Within r²SCAN+rVV10, AlLiCl4 (I41/a) is found to have a V/N of 24.2 Å3/atom. Experiment gives AlLiCl4 (P21/c) a volume of 24.63 Å³/atom (diffraction).